Calculated properties

| crystal | space group | functional | V/N [Å³ per atom] | experiment |
|---|---|---|---|---|
| TaRu | P4/mmm | DFT (PBEsol) | 15.5 | volume = 15.79 Å³/atom (diffraction) |
| Tl3Bi2O4Br3 | P4/mmm, no. 123 | r²SCAN+rVV10 | 21.5 | - |
| calcite-type vanadium borate | R-3c, no. 167 | hybrid DFT (HSE06) | 8.9 | volume = 8.64 Å³/atom (diffraction) |
| ScNiC2 | P4/nmm, no. 129 | DFT (r2SCAN) | 10.2 | - |
| Co2NiB | Pnma, no. 62 | DFT (r2SCAN) | 9.3 | - |
| Ni2SiP | Pmn2_1, no. 31 | DFT (r2SCAN) | 12.0 | - |
| K2LiTlCl6 | Fm-3m, no. 225 | r²SCAN+rVV10 | 25.9 | - |
| KPbI3F2 | I4mm | DFT (r2SCAN) | 32.9 | - |
| Ta2W6HgBi | P4/nmm, no. 129 | r²SCAN+rVV10 | 18.7 | - |
| FeCoSi | Imm2, no. 44 | DFT (r2SCAN) | 10.7 | - |
| Ba3Nb6Si4O26 | P-62m, no. 189 | DFT (r2SCAN) | 14.0 | volume = 14.19 Å³/atom (diffraction) |
| Cr2H2F3 | C2/c, no. 15 | DFT (r2SCAN) | 10.2 | - |